Simulation summary

Crystal  Space group  Case  Functional  Remark  Result  experiment
Li2IrO3 (lithium iridate)  C2/m  -  HSE06@PBE  -  maximum local spin moment 0.552 Bohr magnetons  Li2IrO3 (Fddd): ordered moment 0.47 μB (for Ir, for a moment that rotates on an ellipse, at 5.6 K, by neutron diffraction, on a powder)
MgGd4Rh  F-43m  -  PBE+U  -  maximum local spin moment 7.070 Bohr magnetons  -
Sr2VTaO6  I4/m  -  PBE+U  -  maximum local spin moment 1.840 Bohr magnetons  -
InSbNi2O6  R3  -  PBE+U  -  maximum local spin moment 1.777 Bohr magnetons  ordered moment 1.89 μB (for Ni, at 1.7 K, by neutron diffraction, on a powder)
GdBiV2O8  I-4m2  -  PBEsol+U  -  maximum local spin moment 6.851 Bohr magnetons  -
MnCr2O5  Cmcm  -  PBE+U  -  maximum local spin moment 3.540 Bohr magnetons  -
V3Mn20C6  Fm-3m  -  PBE  -  maximum local spin moment 1.050 Bohr magnetons  -
MgCr2Nb2O9  Cmc2_1  -  r²SCAN  -  maximum local spin moment 2.900 Bohr magnetons  -
CrTaO4  Pmn21  -  AM05  -  maximum local spin moment 2.758 Bohr magnetons  -
SrY2FeO5  P4/mbm  -  r²SCAN  -  maximum local spin moment 3.550 Bohr magnetons  -
KCrAsO4  Pna2_1  -  r²SCAN  -  maximum local spin moment 3.680 Bohr magnetons  -
FeTe (iron telluride)  -  two-dimensional crystal  LDA  -  maximum local spin moment 1.923 Bohr magnetons  -
TlMnVF6  P321  -  PBE+U  -  maximum local spin moment 4.680 Bohr magnetons  -
MnI2 (manganese(II) iodide)  -  two-dimensional crystal, +2% uniaxial strain along the shortest lattice vector  HSE06  -  maximum local spin moment 4.515 Bohr magnetons  -
MnBr2  C2/m  +0.8% biaxial strain in the (001) plane  HSEsol  -  maximum local spin moment 4.547 Bohr magnetons  unstrained MnBr2 (CdI2 type, P-3m1): ordered moment 5 μB (for Mn)
CaCoSi2O6 pyroxene  -  spin-polarized, FM  PBEsol  -  maximum local spin moment 2.568 Bohr magnetons  CaCoSi2O6 (C2/c): ordered moment 3.3 μB (for Co, neutron powder diffraction)
Zr3Cr3Si5Sn  Immm  -  PBE  -  maximum local spin moment 0.000 Bohr magnetons  -
V2GeO4F2  Pnma  -1% biaxial strain in the (100) plane  HSE06  -  maximum local spin moment 1.529 Bohr magnetons  -
SrNiF4  Cmc2_1  -  PBE+U  -  maximum local spin moment 1.830 Bohr magnetons  -
FeRh3AsP2  Pnma  -  PBE  -  maximum local spin moment 0.000 Bohr magnetons  -
MnCdB4H16  Cmm2  -  HSE06  -  maximum local spin moment 3.962 Bohr magnetons  -
LiPrTl2  R-3m  -  PBE  -  maximum local spin moment 2.176 Bohr magnetons  -
HgV2P4O14  P-1  -3% (010) biaxial strain, out-of-plane dimension fixed  AM05  -  maximum local spin moment 1.467 Bohr magnetons; E(ε) − E(0) 12.05 meV atom⁻¹; mean biaxial stress (tension positive) -5.711 GPa  -
NaLiTiCoO4  Cm  -  PBE  -  maximum local spin moment 2.541 Bohr magnetons  -
NiBrI  R3m  (0001) biaxial strain, ε = +1%  LDA  -  maximum local spin moment 1.211 Bohr magnetons  -
Rb4NiCr2O6  C2/m  -  r²SCAN  -  maximum local spin moment 2.790 Bohr magnetons  -
kieserite-type H2CoSeO5  -  -3% (001) biaxial strain, out-of-plane dimension fixed  PBE  -  maximum local spin moment 2.588 Bohr magnetons; E(ε) − E(0) 10.90 meV atom⁻¹; mean biaxial stress (tension positive) -5.085 GPa  -
glaucochroite (CaMnSiO4)  -  -  r²SCAN  -  maximum local spin moment 4.550 Bohr magnetons  -
CrVO4-type iron phosphate  -  AFM stacking of FM (001) layers  LDA  -  maximum local spin moment 3.827 Bohr magnetons; total energy with respect to the ferromagnetically initialised solution -57.19 meV per Fe atom  FePO4 (Pnma): ordered moment 4.15 μB (for Fe, at 2 K, by neutron diffraction, on a powder)
CaNi2Cr2O8  P1  -  r²SCAN  -  maximum local spin moment 1.650 Bohr magnetons  -
LiFePO4 (lithium iron phosphate)  R-3  +4.5% (0001) biaxial strain, out-of-plane dimension fixed  PBE  not the ground state  maximum local spin moment 3.369 Bohr magnetons; E(ε) − E(0) 28.21 meV atom⁻¹; mean biaxial stress (tension positive) 7.863 GPa  unstrained LiFePO4 (olivine, Pnma): ordered moment 3.93 μB (single crystal, for Fe, 10 K, single-crystal neutron diffraction)
Ti2Ni3C4  P6_3/mmc  -  PBE  -  maximum local spin moment 0.000 Bohr magnetons  -